{"compound": "Cr1 Mo7 Te16", "space_group": "P-6m2", "method": "r2SCAN+rVV10", "shear modulus [GPa]": 27, "Young's modulus [GPa]": 66}
{"compound": "Ag3CuSi2Te6", "space_group": "P1", "method": "r2SCAN+rVV10", "density [g/cm³]": 5.83, "energy above competing phases [meV/atom]": 24, "cohesive energy [eV/atom]": 3.24}
{"compound": "Al1 Fe5 S8", "space_group": "F-43m", "method": "r2SCAN meta-GGA", "lowest plasma frequency of any direction [eV]": 1.30, "highest plasma frequency of any direction [eV]": 1.30, "plasma frequency along a [eV]": 1.30, "plasma frequency along b [eV]": 1.30, "plasma frequency along c [eV]": 1.30, "root-mean-square Fermi velocity [10⁵ m/s]": 1.19}
{"compound": "H1 Lu1 Pt1", "space_group": "P6₃/mmc", "method": "HSE06 hybrid DFT", "remark": "without spin-orbit coupling", "computed band gap [eV]": 0.1}
{"compound": "Hf2 K3 O12 Sr1 W2", "space_group": "P-4m2", "method": "r2SCAN+rVV10", "shear modulus [GPa]": 118, "Young's modulus [GPa]": 295}
{"compound": "Hf2TiNb3O9N3", "space_group": "P21", "method": "HSE06 hybrid DFT", "computed band gap with spin-orbit coupling [eV]": 3.24, "density [g/cm³]": 7.66, "energy above competing phases [meV/atom]": 109}
{"compound": "lithium thioindate", "space_group": "Fd-3m", "method": "r2SCAN with the gap of HSE06, with independent particles", "highest principal long-wave refractive index": 2.45, "energy of the single oscillator that stands for its dispersion [eV]": 6.4}
{"compound": "Ti3RuO8", "space_group": "P2/m", "method": "r2SCAN+U", "bulk modulus [GPa]": 242}
{"compound": "Gd2 O2 Sb1", "space_group": "Cmce", "system": "temperature: 300", "method": "HSE06 hybrid DFT", "remark": "without scattering by spins", "lattice thermal conductivity in its best direction at 300 K by the Boltzmann equation in HSE06 [W/(m K)]": 5.34, "mean lattice thermal conductivity with one isotope of each element at 300 K by the Boltzmann equation in HSE06 [W/(m K)]": 4.10, "lattice thermal conductivity along a at 300 K by the Boltzmann equation in HSE06 [W/(m K)]": 2.02, "lattice thermal conductivity along b at 300 K by the Boltzmann equation in HSE06 [W/(m K)]": 5.34, "lattice thermal conductivity along c at 300 K by the Boltzmann equation in HSE06 [W/(m K)]": 4.86}
{"compound": "O8 Pb1 Sn3(100)", "space_group": "P2/m", "method": "r2SCAN+rVV10", "surface energy [J/m²]": 1.4}
{"compound": "BeAlB4", "space_group": "P6/mmm", "method": "r2SCAN meta-GGA", "net moment [μB per atom]": 0.0}
{"compound": "nickel diphosphide", "space_group": "Pnnm", "system": "spin-orbit: if heavy", "method": "phonons alone in r2SCAN, at 300 K", "phonon-limited resistivity at 300 K in r2SCAN, with any correction for spin-orbit coupling [μΩ cm]": 17.79, "mean free path of electrons at 300 K in r2SCAN, with any correction for spin-orbit coupling [nm]": 27.2}
{"compound": "B1 Ca3 Sb1", "space_group": "Pm-3m", "method": "r2SCAN meta-GGA", "energy of formation [eV per atom]": -0.3}
{"compound": "Co1 Ga3 Na4 O8(11-20)", "space_group": "R-3m", "system": "spin-paired calculation", "method": "r2SCAN+rVV10", "surface energy [J/m²]": 2.3}
{"compound": "cubic BaZrO3", "space_group": "Pm-3m", "system": "temperature: 300", "method": "PET-MAD, anharmonic (SCPH), static frequency at 300 K, on a structure that the potential relaxed and DFT didn't", "static frequency of the lowest optical mode at Γ at 300 K by SCPH in a learned potential [cm⁻¹]": 114}
{"compound": "potassium ferrate", "space_group": "Pnma", "method": "HSE06 hybrid DFT", "remark": "the magnetic order is undecided", "net moment [μB per atom]": 0.0}
{"compound": "Nb3 O6 Zr1", "space_group": "R-3", "system": "temperature: 300, grain: 50", "method": "r2SCAN meta-GGA", "lattice thermal conductivity in its best direction at 300 K by the Boltzmann equation in r2SCAN [W/(m K)]": 13.82, "mean lattice thermal conductivity with one isotope of each element at 300 K by the Boltzmann equation in r2SCAN [W/(m K)]": 12.30, "share of the heat-carrying phonons' scattering that is by four-phonon collisions at 300 K by the Boltzmann equation in r2SCAN [%]": 2.5, "free path beyond which half of the heat is carried at 300 K by the Boltzmann equation in r2SCAN [nm]": 119.1, "lattice thermal conductivity along a at 300 K by the Boltzmann equation in r2SCAN [W/(m K)]": 11.49, "lattice thermal conductivity along b at 300 K by the Boltzmann equation in r2SCAN [W/(m K)]": 11.49}
{"compound": "Ti2VC3", "space_group": "Immm", "method": "r2SCAN meta-GGA", "density [g/cm³]": 5.22, "energy above competing phases [meV/atom]": 22, "cohesive energy [eV/atom]": 6.98, "states at Fermi level [per eV per atom]": 0.34}
{"compound": "Cu3ZnScTe4", "space_group": "P-43m", "method": "r2SCAN meta-GGA", "net moment [μB per atom]": 0.0}
{"compound": "MgIn2P12N22", "space_group": "Pm", "system": "temperature: 300", "method": "Boltzmann equation in r2SCAN", "mean lattice thermal conductivity at 300 K by the Boltzmann equation in r2SCAN [W/(m K)]": 19.37, "lattice thermal conductivity in its worst direction at 300 K by the Boltzmann equation in r2SCAN [W/(m K)]": 3.66, "ratio of the best direction's lattice thermal conductivity to the worst's at 300 K by the Boltzmann equation in r2SCAN": 8.48, "mean width of the phonons, as a share of their frequency, at 300 K by the Boltzmann equation in r2SCAN [%]": 0.59, "share of the lattice thermal conductivity that is tunnelling between modes at 300 K by the Boltzmann equation in r2SCAN [%]": 1.53}
{"compound": "Cu3GeTe2", "space_group": "P63/mmc", "method": "r2SCAN meta-GGA", "volume [Å³ per atom]": 20}
{"compound": "Cu3AsSe3S", "space_group": "Cm", "method": "r2SCAN meta-GGA", "energy of formation [eV per atom]": -0.2}
{"compound": "MoSi2-type rhenium disilicide", "method": "r2SCAN meta-GGA", "spin polarisation of the current, negative for the minority spin [%]": 0.00, "lowest plasma frequency of any direction [eV]": 5.37, "highest plasma frequency of any direction [eV]": 8.18, "resistivity times mean free path [10⁻¹⁶ Ω m²]": 9.0, "resistivity times mean free path, along the best axis [10⁻¹⁶ Ω m²]": 6.1, "resistivity times mean free path, along the worst axis [10⁻¹⁶ Ω m²]": 11.7}
{"compound": "Li2Ti3Pd2AuTlAl2", "space_group": "Imm2", "method": "B3LYP", "net moment [μB per atom]": 0.0}
{"compound": "RaPbDyTaO6", "space_group": "P21/c", "method": "r2SCAN meta-GGA", "remark": "4f moments left out", "net moment [μB per atom]": 0.0}
{"compound": "Cu1 La1 O2", "space_group": "P6₃/mmc", "expt.": "Cu1 La1 O2 (delafossite, R-3m): bulk modulus 154 GPa (powder, 298 K, 3rd-order Birch-Murnaghan fit, high-pressure XRD)", "method": "r2SCAN+U", "bulk modulus [GPa]": 107}
{"compound": "ordered Mg₀.₅Zn₀.₅Se", "space_group": "Pmc2₁", "method": "HSE06 hybrid DFT", "computed band gap [eV]": 2.9}
{"compound": "Li2LaScCd2Sb2As2", "space_group": "P-3m1", "method": "DFT (PBEsol)", "density [g/cm³]": 5.68}
{"compound": "Hf1 O12 S4 Zr7", "space_group": "P2₁", "method": "r2SCAN meta-GGA", "lattice thermal conductivity along a at 300 K by the Boltzmann equation in r2SCAN [W/(m K)]": 3.51, "lattice thermal conductivity along b at 300 K by the Boltzmann equation in r2SCAN [W/(m K)]": 7.96, "lattice thermal conductivity along c at 300 K by the Boltzmann equation in r2SCAN [W/(m K)]": 6.68, "free path beyond which half of the heat is carried at 300 K by the Boltzmann equation in r2SCAN [nm]": 24.1, "mean lattice thermal conductivity with one isotope of each element at 300 K by the Boltzmann equation in r2SCAN [W/(m K)]": 6.11, "share of the heat-carrying phonons' scattering that is by four-phonon collisions at 300 K by the Boltzmann equation in r2SCAN [%]": 3.4}
{"compound": "tantalum borate", "space_group": "I4₁/a", "expt.": "TaBO4 (I41/amd): volume 8.82 Å³/atom (diffraction)", "method": "r2SCAN meta-GGA", "volume [Å³ per atom]": 8}
{"compound": "HfSiOTe3", "space_group": "Cmmm", "method": "r2SCAN meta-GGA", "net moment [μB per atom]": 0.0}
{"compound": "NbSe2", "space_group": "P63/mmc", "system": "wavelength: 633, thickness: 10", "method": "DFT (PBEsol)", "mean absorption of a small sphere in water from 400 to 700 nm [μm² per μm³]": 7.1, "mean absorption of a small sphere in water from 700 to 1350 nm [μm² per μm³]": 5.0, "mean ε2 of the transitions between bands from 800 to 2500 nm": 3.7}